Simulation summary

Within PBEsol, tetragonal La₅Ge₃N (space group P4/ncc, No. 130) is found to have a magnetic moment of 0.0 μB/atom.
Within r2SCAN+rVV10, for the best-conducting or the mean polarisation, orthorhombic PbYMn₂Te₈ (space group Pmma, No. 51) (wavelength: 633, thickness: 10) (remark: above a zero of ε1 at 1.25 eV that is too damped to count) is found to have an energy of the lowest plasmon for the best-conducting or the mean polarisation of 15.49 eV.
Sn3W4S11 (space group P3) was studied in r2SCAN+rVV10, where its magnetic moment equals 0.0 μB/atom.
Within r2SCAN, trigonal Cu₅Zn₃Al₃ (space group P3m1, No. 156) is found to have a calculated band gap of 0.0 eV.
orthorhombic ZnAlON (space group Pmm2, No. 25) was studied in r2SCAN, where its density equals 4.61 g/cm³, its energy above competing phases equals 56 meV/atom and its cohesive energy equals 4.81 eV/atom.
Within r2SCAN, cubic La₃Cu₃Sb₄ (space group I-43d, No. 220) is found to have a lattice thermal conductivity along a at 300 K by the Boltzmann equation in r2SCAN of 2.65 W/(m K), a lattice thermal conductivity along b at 300 K by the Boltzmann equation in r2SCAN of 2.65 W/(m K), a lattice thermal conductivity along c at 300 K by the Boltzmann equation in r2SCAN of 2.65 W/(m K), a free path beyond which half of the heat is carried at 300 K by the Boltzmann equation in r2SCAN of 25.6 nm, a mean lattice thermal conductivity with one isotope of each element at 300 K by the Boltzmann equation in r2SCAN of 2.68 W/(m K) and a share of the heat-carrying phonons' scattering that is by four-phonon collisions at 300 K by the Boltzmann equation in r2SCAN of 7.2 %. In the lab, it shows a thermal conductivity of 2.5 W/(m K) (300 K, less the electrons' part).
Within r2SCAN, rhombohedral Al₇Si₂P₇ (space group R3m, No. 160) is found to have a volume of 21 Å³/atom.
YBeVO4 (space group Pnma) was studied in r2SCAN, where its volume equals 11 Å³/atom.